Computed values

We ran DFT (PBEsol) on Co₃FeMnPd₃ [P2/m] and found that its net magnetic moment is 1.53 μB per atom. When BaCaTi2O6 [P4mm] is calculated with DFT (PBE), the density is 4.765 g/cm³, the mean distance to the nearest neighbour is 2.039 Å, the lattice constant a is 3.916 Å and the mean distance from the Ca site to its 12 nearest neighbours is 2.796 Å. When AlGa₂N₆Sc₃ [Cm] (pressurized to 4 GPa) is calculated with r2SCAN meta-GGA, the volume is 12.0 Å³ per atom. When HfSiO4 [Cmmm] is calculated with DFT (PBEsol), the shear modulus (Hill average) is 138.0 GPa, the Young's modulus (Hill average) is 351.7 GPa, the Poisson's ratio (Hill average) is 0.274, the longitudinal speed of sound in a polycrystal is 7.731 km/s and the transverse speed of sound in a polycrystal is 4.315 km/s. Experiment gives HfSiO4 (I41/amd) a Young's modulus of 297 GPa (powder, nanoindentation). We ran DFT (PBE) on B₂FeNi [I-4m2] ((100) in-plane biaxial strain of +3.6%, no out-of-plane cell relaxation) and found that its density of states within about 0.2 eV of the Fermi level is 0.605 states/eV per atom, its spin polarisation near the Fermi level is -13.87 %, its largest spin moment on one atom is 1.483 μB, its energy relative to the unstrained cell is 35.41 meV/atom and its mean in-plane stress, positive in tension is 18.03 GPa. When B3 aluminum phosphide is calculated with PET-OMAD-S (machine-learned potential), the volume is 20.5 Å³ per atom. We ran PW91 on CGe₂NbSi₂ [P3m1] (remark: doubtful: it includes the strain energy of another functional's geometry) and found that its formation energy is 0.26 eV per atom. When AuCuCo2As2 [P-4m2] is calculated with DFT (PBEsol), the density of states within about 0.2 eV of the Fermi level is 0.836 states/eV per atom. We ran r²SCAN+D3(BJ) on SrLaCuO4 [I4mm] (+3% biaxial strain in the (001) plane) and found that its theoretical band gap is 0.00 eV. We ran DFT (PBE) on BaPbCrNbO6 [F-43m] and found that its largest spin moment on one atom is 2.682 μB. We ran MACE-MPA-0 (machine-learned potential) on C₂Hf₅N₄Ti [P-3m1] and found that its bulk modulus is 267 GPa. When Pb2HfTiO6 [P4/mmm] is calculated with DFT-LDA, the volume is 12.7 Å³ per atom. When B2 CuPd [Pm-3m] (pressurized to 3 GPa) is calculated with revPBE, the mean Fermi velocity is 3.882 10⁵ m/s. We ran DFT (PBEsol) on Ti2V2Mn2FeCo [P4mm] (+2% uniaxial strain along [001], other dimensions held) and found that its mean distance to the nearest neighbour is 2.484 Å, its shortest distance from Co to its first shell of neighbours is 2.508 Å and its longest distance from Co to its first shell of neighbours is 3.065 Å. We ran HSE06@PBE on NaBiS₂ (sodium bismuth sulfide) [R-3m] ((0001) biaxial strain, ε = -1.6%) and found that its theoretical smallest direct gap is 2.341 eV. Experimentally, NaBiS2 (alloy, Fm-3m) has a band gap of 1.4 eV (nanostructure, optical absorption). We ran DFT (PBEsol) on AgBr₂F₃Na₄ [Immm] (uniaxial ε_[010] = +2%, ε⊥ = 0) and found that its energy relative to the unstrained cell is 1.086 meV/atom and its uniaxial stress, positive in tension is 0.915 GPa. When GaInTe₂ [I4/mcm] is calculated with DFT (PBE) (remark: without LO-TO splitting), the highest zone-center phonon frequency is 225 cm⁻¹. When Ba₂O₆PbZr [Fm-3m] is calculated with DFT (PBEsol) (remark: doubtful), the hole mass (harmonic mean over directions) is 1.240 m_e. We ran LDA (VWN) on Ca2CdSnS4 [P4/mmm] and found that its density of states within about 0.2 eV of the Fermi level is 0.091 states/eV per atom. When GePb [P6₃/mmc] is calculated with PW91, the density of states within about 0.2 eV of the Fermi level is 0.575 states/eV per atom, the mean Fermi velocity is 9.702 10⁵ m/s and the energy relative to the I-4m2 structure is 7.82 meV/atom. We ran r²SCAN+rVV10 on Mo₂Re₂SeTe₇ [Pm] and found that its mean distance from the Re site to its 8 nearest neighbours is 2.748 Å. We ran DFT (PBE) on ilmenite-type ZnGeO3 [R-3] (+1% uniaxial strain along [1-100]) and found that its energy relative to the unstrained cell is 0.610 meV/atom and its uniaxial stress, positive in tension is 2.005 GPa. We ran rVV10 on Se₄WZr [P3m1] and found that its volume is 23.8 Å³ per atom. We ran DFT (PBEsol) on Cs2CuScCl6 [P-3m1] (-1.5% biaxial strain in the (11-20) plane) and found that its strain normal to the (11-20) plane is 1.111 %.